Calculated properties

We ran HSE06 on B6Co2HfTi (#12) ((2,2) superlattice) and found that its calculated band gap is 0.0 eV. When Ag2Au8NbTa (#123) ((2,2) superlattice) is calculated with r²SCAN, the calculated band gap is 0.0 eV. We ran LDA on Ga4SSe4Te (#44) ((1,1) superlattice) and found that its calculated band gap is 1.6 eV. We ran DD-r2SCANH on Ge4N4SO (Cm) and found that its calculated band gap is 4.8 eV. We ran HSEsol on Ba3SrCa4Sn2Si2 (P1) (2 + 2 superlattice) and found that its calculated band gap is 0.7 eV. When AsHf2Sc (#63) is calculated with HSE06, the calculated band gap is 0.0 eV. In experiments on Ta (phase not stated), the band gap is 0 eV (a metal, no gap). When hcp Ta (P63/mmc) is calculated with PBEsol, the calculated band gap is 0.0 eV. When a 2D slab of Cl2Fe (bilayer, parallel stacking, Cl above subsurface Cl) is calculated with LDA, the calculated band gap is 0.0 eV. We ran HSE06 on L10 FeNi (#123) and found that its calculated band gap is 0.0 eV. When NaPoSSe (#119) ((1,1) superlattice) is calculated with HSE06, the calculated band gap is 0.0 eV. We ran SCAN+rVV10 on AsCuSSi (#160) and found that its calculated band gap is 0.4 eV. When VFePt2 (P4/mmm) is calculated with TPSS, the calculated band gap is 0.0 eV. When Pt2Mo-type MoNi2 (Immm) is calculated with r²SCAN, the calculated band gap is 0.0 eV. When NbSSe (#160) ((4,4) superlattice) is calculated with r2SCAN+D3(BJ), the calculated band gap is 0.0 eV. We ran PBEsol on Hf2Ni3CuGa2 (P3m1) and found that its calculated band gap is 0.0 eV. When Co3Ir2Ni3 (#25) ((1,1) superlattice) is calculated with HSE12s, the calculated band gap is 0.0 eV. When InMg2Pt3 (#123) is calculated with r2SCAN+D3(BJ)-ATM, the calculated band gap is 0.0 eV. We ran r²SCAN on CaP2Pd4Si2Y (#31) ((2,2) superlattice) and found that its calculated band gap is 0.0 eV. We ran HISS+SOC on MnP-type GePd (#62) and found that its calculated band gap is 0.0 eV. We ran HSE06 on Bi2VSbO8 (P2/c) (2 + 2 superlattice) and found that its calculated band gap is 3.6 eV. When WPtCu (P4/nmm) is calculated with MN15-L, the calculated band gap is 0.0 eV. We ran N12 on O2SiSnSr6 (#123) ((2,2) superlattice) and found that its calculated band gap is 0.0 eV. We ran HSE06 on TiAlRu (Pmmm) (1 + 1 superlattice) and found that its calculated band gap is 0.0 eV. When delafossite CoCuO2 (#166) is calculated with WC, the calculated band gap is 0.5 eV. We ran PBEsol+DMFT on GeSiTi2 (#14) ((2,2) superlattice) and found that its calculated band gap is 0.0 eV. We ran HSE06 on AsCs2PPb2 (#160) ((2,2) superlattice) and found that its calculated band gap is 0.8 eV. We ran optB88-vdW on Al3CuPt2Rh2 (#47) ((1,1) superlattice) and found that its calculated band gap is 0.0 eV. When orthorhombic NiGe (Pnma) is calculated with HSE06, the calculated band gap is 0.0 eV. Measurements on CuO2Sr (Cmcm) find a band gap of 1.42 eV (single crystal, 300 K, polarized absorption). We ran r²SCAN on orthorhombic CuO2Sr and found that its calculated band gap is 0.0 eV. We ran BLYP on AgAl2CuO4 (#166) ((1,1) superlattice) and found that its calculated band gap is 1.2 eV. When PdPtV (#47) ((1,1) superlattice) is calculated with vdW-DF3-opt2, the calculated band gap is 0.0 eV. When ZrWSe4 (R3m) (1 + 1 superlattice) is calculated with HISS, the calculated band gap is 0.0 eV.